According to DFT (PBEsol), LaGaAl3 (Fmm2, No. 42) has a density of states within about 0.4 eV of the Fermi level of 0.468 states/eV per atom.

At the r2SCAN+SOC level, MgScPt (Cmcm, No. 63) ((001) biaxial strain, ε = -3%) shows a calculated band gap of 0.00 eV.

At the r2SCAN+SOC level, Cu4TiS4 (I-42m, No. 121) shows a volume of 17.2 Å³ per atom.

At the DFT (PBEsol) level, ordered GaP0.75As0.25 (R-3m, No. 166) shows a density of 5.446 g/cm³, a mean distance to the nearest neighbour of 2.535 Å, a lattice constant a of 3.620 Å, a lattice constant c of 36.00 Å and a mean distance from the Ga site to its 6 nearest neighbours of 2.575 Å.

According to r2SCAN+rVV10, YMn2Ga2C (P4/mmm) has a calculated band gap of 0.00 eV.

At the DFT (PBEsol) level, CaAg2GeS4 (I222, No. 23) shows a lowest optical phonon at the zone centre (negative if imaginary) of 46.58 cm⁻¹.

At the LAK level, Cu2HfP2 (P-3m1) shows a density of states within about 0.2 eV of the Fermi level of 0.093 states/eV per atom.

At the B1WC level, SnSi3 (Pmmn) (-0.75% biaxial strain in the (010) plane) shows a calculated smallest direct gap of 1.113 eV, an energy relative to the unstrained cell of 1.547 meV/atom and a mean in-plane stress, positive in tension of -1.311 GPa.

At the r2SCAN meta-GGA level, Li2YO6I (R-3, No. 148) (P = 12 GPa) shows a lattice constant a of 4.982 Å, a lattice constant c of 14.78 Å, a density of 5.107 g/cm³, a mean distance to the nearest neighbour of 1.892 Å, a shortest distance from Li to its first shell of neighbours of 1.870 Å and a longest distance from Li to its first shell of neighbours of 1.870 Å.

At the DFT (PBEsol) level, Al2AsSb (R3m) shows an elastic constant C13 of 33.08 GPa, an elastic constant C33 of 120.5 GPa, an elastic constant C44 of 28.84 GPa, a Poisson's ratio (Hill average) of 0.271, a Vickers hardness (empirical estimate) of 4.980 GPa and a longitudinal speed of sound in a polycrystal of 5.113 km/s.

Measurements on TaNi2 (I4/mmm) find a volume of 13.11 Å³/atom (diffraction). According to HISS, TaNi2 (P6/mmm, No. 191) has a volume of 12.7 Å³ per atom.

According to HSE06 hybrid DFT, AgCuAl3 (I4mm) has a volume of 15.5 Å³ per atom.